Pt2Al (space group Pmma) | PET-OMAD-S (machine-learned potential) | atomic volume: 14.4 A^3/atom
Cd4ZnS4Te (space group Imm2) | PBEsol | atomic volume: 25.3 A^3/atom
Mn3Sn (space group P63/mmc) | rVV10 | atomic volume: 14.0 A^3/atom
VCo2Ga (space group P4/mmm), P4/mmm order with 67% unlike pairs | PET-OMat-S (machine-learned potential) | atomic volume: 12.0 A^3/atom; vs expt.: VCo2Ga (Fm-3m): volume 12.08 Å³/atom (diffraction)
SrMgF4 (space group Cmcm) | PET-MAD-S 1.6 (machine-learned potential) | atomic volume: 13.5 A^3/atom; vs expt.: SrMgF4 (P21): volume 13.20 Å³/atom (150 K, diffraction)
K5H4F (space group R-3m) | LDA | atomic volume: 19.4 A^3/atom
Rh (space group R-3m), at 4.5 GPa | r²SCAN | atomic volume: 13.6 A^3/atom; vs expt.: Rh (Fm-3m) at ambient pressure: volume 13.75 Å³/atom (diffraction)
K3AsP2 (space group C2/c), +0.8% uniaxial strain along [100] | PBEsol | atomic volume: 32.2 A^3/atom
Pb2NbTaO6 (space group P4/mmm), at 4 GPa | PBEsol | atomic volume: 12.9 A^3/atom
AgZn5 (space group Cmmm), -0.75% uniaxial strain along [010] | r²SCAN | atomic volume: 14.6 A^3/atom
CsMg2Cu2As3 (space group Pmmm), at 1.5 GPa | r²SCAN | atomic volume: 22.6 A^3/atom
PbH3Br (space group Cmc21) | PBEsol+D3(BJ) | atomic volume: 16.9 A^3/atom
LiY2RuO6 (space group C2/m) | PBEsol | atomic volume: 11.2 A^3/atom
fcc Ar (space group Fm-3m) | HSE06+D3 | atomic volume: 43.0 A^3/atom
VRe (space group Imma) | SOGGA | atomic volume: 13.5 A^3/atom
Cu2TiSe2Te (space group Imm2) | PBEsol | atomic volume: 22.8 A^3/atom
Cr3Ir (space group Immm) | PBEsol | atomic volume: 12.0 A^3/atom; vs expt.: Cr3Ir (Pm-3n): volume 12.71 Å³/atom (diffraction)
KAlSe2 (space group I4/mcm) | PBEsol+D3(BJ) | atomic volume: 23.6 A^3/atom
TiNbMoAl2 (space group P-1), +2% uniaxial strain along [001] | PET-OMAD-S (machine-learned potential) | atomic volume: 16.0 A^3/atom
PtCuGaAl (space group F-43m) | r²SCAN | atomic volume: 13.8 A^3/atom
BaAl2ZrO6 (space group R32) | HSE06 | atomic volume: 10.8 A^3/atom
COS (space group R3m) | LDA+SOC | atomic volume: 17.8 A^3/atom
WMoIr2Co4 (space group Amm2), +1% biaxial strain in the (001) plane | PBEsol | atomic volume: 12.5 A^3/atom
Y5Se7 (space group C2/m) | PBEsol | atomic volume: 25.1 A^3/atom